DFT results

CrBiMoSb3 (Pm, monoclinic)
functional: PW91
net magnetization: 0.80 μ_B/atom

Co2CuAl (P3m1, trigonal)
functional: GGA-PBEsol
net magnetization: 0.73 μ_B/atom

rutile VO2, +1% biaxial strain in the (001) plane
functional: GGA-PBEsol
net magnetization: 0.33 μ_B/atom

Co2RuO4 (Imma), +2% uniaxial strain along [010]
functional: HSEsol
net magnetization: 0.39 μ_B/atom

VW2MoS8 (P3m1, trigonal)
functional: LDA
net magnetization: 0.00 μ_B/atom

L12 Pd3Fe (Pm-3m), +2.4% biaxial strain in the (001) plane
functional: WC
net magnetization: 1.07 μ_B/atom
experiment: unstrained Pd3Fe (Cu3Au type, Pm-3m): saturation moment per atom 1 μB (approximate value)

awaruite (FeNi3), -1% biaxial strain in the (001) plane
functional: GGA-PBEsol
net magnetization: 1.16 μ_B/atom
experiment: unstrained FeNi3 (Pm-3m): saturation moment per atom 1.183 μB (magnetic induction)

Cs2CoC2O6 (Fdd2, orthorhombic)
functional: PBE+U
net magnetization: 0.00 μ_B/atom